DFT results

formula & symmetry & case & expt. & functional & remark & ionization potential [eV] \\
\hline
chalcopyrite InLiTe$_2$(110) & - & 9.2 Å thick & - & HSE06@PBE & - & 6.08 \\
As$_2$GeMg(110) & #122 & 8.4 Å thick & - & HSE06 hybrid DFT & - & 5.62 \\
Sb2S3 & C2/m & sheet, 2 layers & - & PBEsol+D3(BJ) & - & 5.75 \\
Li2CoTiO4 & C2/m & (010) surface, 5.9 Å film & - & HSE06 hybrid DFT & - & 6.35 \\
alpha-GeSe & - & freestanding sheet, thickness of 4 layers & GeSe (orthorhombic layered, Pnma): ionisation energy = 5.48 eV (XPS) & rVV10 & doubtful: the k-points may have missed a band edge, or a crossing of bands & 4.82 \\
GaAl3PAs3 & Cm & (010) surface, 10.0 Å film & - & HSE06@PBE & - & 5.72 \\
Mo$_3$RbTe$_3$(0001) & #176 & 9.1 Å thick & - & DFT (PBEsol) & - & 4.31 \\
hexagonal Br$_3$CdCs(10$\bar{1}$0) & - & 6.6 Å thick & - & r2SCAN meta-GGA & - & 6.05 \\
In$_2$SSe & #164 & freestanding sheet, thickness of 2 layers & - & r2SCAN+D4 & - & 6.21 \\
Y2ScInN4 & I4/mmm & (100) surface, 9.5 Å film & - & PBE0 & - & 4.30 \\
rutile-type O$_2$Si(110) & - & 8.9 Å thick & O2Si (amorphous): ionisation energy = 9.4 eV & HSE06@PBE & - & 9.10 \\
MoS$_4$Se$_2$W$_2$ & - & freestanding sheet & - & DFT (PBEsol) & - & 5.56 \\
In3GaSe4 & - & sheet & - & DFT (PBEsol) & doubtful & 5.92 \\
InGaNAs & P3m1 & (11-20) surface, 5.6 Å film & - & DFT (PBEsol) & - & 5.15 \\
SrCaTe2 & P4/mmm & (110) surface, 12.9 Å film & - & DFT (PBEsol) & - & 4.58 \\
BiSbSe3 & Cm & sheet, 2 layers & - & PBE+D3(BJ) & doubtful & 5.50 \\
BiInS$_3$(010) & #11 & 5.8 Å thick & - & HSE06@PBE & - & 5.95 \\
3R-MoS2 & R3m & sheet, 2 layers & MoS2 (2H monolayer, P63/mmc): ionisation energy = 6.02 eV (monolayer, UPS) & r2SCAN+rVV10 & doubtful & 5.62 \\
Al$_2$SSe & #160 & freestanding sheet, thickness 1 layer & - & HSE06@PBE & doubtful & 6.52 \\
O$_2$Ti(001) & #62 & 4.5 Å thick & O2Ti (P42/mnm): ionisation energy = 7.57 eV (single crystal, (001) face, UPS work function plus XPS valence-band edge) & r2SCAN meta-GGA & - & 6.65 \\
BiSbSe$_2$Te & #160 & freestanding sheet, thickness of 2 layers & - & optB86b-vdW & - & 5.47 \\
InAs & - & (110) film, about 9 Å thick, with P for the outermost As & - & DFT (PBE) & - & 5.10 \\
AlPS$_4$(100) & #82 & 11.1 Å thick & - & DFT-LDA & - & 6.61 \\
CdZnCl4 & - & sheet & - & DFT (PBE) & - & 7.88 \\